Simulation summary

formula	space group	case	theory	remark	result	experiment
α-Bi2Te3	-	at 4.5 gigapascals	LDA	-	atomic volume 30.3 Å³ per atom	Bi2Te3 (R-3m) at ambient pressure: volume = 33.87 Å³/atom (diffraction)
Ca3TaN3	#63	-	SG4	doubtful: it includes the strain energy of another functional's geometry	formation energy from the elements -1.03 eV/atom	-